First-principles data

2H-SiC (P63mc), +1.6% biaxial strain in the (11-20) plane
functional: r²SCAN-L
volume: 11 Å³/atom
measured: unstrained SiC (P63mc): volume = 10.34 Å³/atom (diffraction)

BaPdAgGa (R3m)
functional: MACE-MPA-0 (machine-learned potential)
shear modulus (Hill average): 16.18 GPa
Young's modulus (Hill average): 42.99 GPa
elastic constant C11: 79.48 GPa
elastic constant C12: 46.03 GPa
elastic constant C13: 19.82 GPa
elastic constant C33: 58.78 GPa

La3AsP (C2/m)
functional: DFT (PBEsol)
volume: 32 Å³/atom

BaAu2O2 (I41/amd)
functional: r2SCAN meta-GGA
lowest optical phonon at the zone centre (negative if imaginary): 26.16 cm⁻¹

HfAuCuZn (F-43m)
functional: DFT (PBEsol)
elastic constant C44: 50.63 GPa
Drude plasma energy (mean over directions): 4.688 eV
resistivity times mean free path, ρλ (mean over directions): 14.34 10⁻¹⁶ Ω m²
Poisson's ratio (Hill average): 0.424

BeZn3S4 (R3m), uniaxial strain ∥ [1-100]: +1.6%
functional: DFT (PBEsol)
lowest optical phonon at the zone centre (negative if imaginary): 58.74 cm⁻¹
mean electronic relative permittivity: 5.892
long-wavelength refractive index (mean over directions): 2.427

Mg2Cd3Se2Te3 (Imm2), at 2 GPa
functional: MACE-MPA-0 (machine-learned potential)
volume: 31 Å³/atom

Pd2Tl3 (P-3m1), -0.8% biaxial strain in the (10-10) plane
functional: TM
density of states within about 0.2 eV of the Fermi level: 0.292 states/eV per atom
energy relative to the unstrained cell: 1.163 meV/atom
mean in-plane stress, positive in tension: -1.032 GPa

D019 trititanium aluminide
functional: DFT-LDA
formation energy: -0.3 eV/atom
measured: formation enthalpy = -100 kJ/mol

BaCaGa4O8 (Imm2), at 10 GPa
functional: r2SCAN meta-GGA
lattice constant a: 7.956 Å
lattice constant b: 8.971 Å
lattice constant c: 5.008 Å
density: 5.428 g/cm³
mean distance to the nearest neighbour: 1.914 Å
shortest distance from Ba to its first shell of neighbours: 2.678 Å
measured: BaCaGa4O8 (Imm2): a = 8.254, b = 9.208, c = 5.161 Å (293 K, diffraction, on the paper's own axes)

Ti2SSeTe2 (P3m1), (0001) in-plane biaxial strain of -3.6%
functional: HSE06 hybrid DFT
density of states within about 0.2 eV of the Fermi level: 0.323 states/eV per atom

BaCu4As2 (Cmmm), (100) in-plane biaxial strain of +2.4%
functional: HSE12s+SOC
density of states within about 0.2 eV of the Fermi level: 0.265 states/eV per atom
mean in-plane stress, positive in tension: 2.844 GPa

Cd4Pt2InAl (P-6m2)
functional: SG4
density of states within about 0.2 eV of the Fermi level: 0.217 states/eV per atom

Zr6CoSe2 (P-62m)
functional: mBEEF
volume: 19 Å³/atom

SrTlClBr2 (P2_1/m)
functional: r2SCAN meta-GGA
electron effective mass: 0.76 m_e

LaNiAl3 (I-4m2)
functional: DFT (PBEsol)
remark: without LO-TO splitting
highest zone-center phonon: 399 cm-1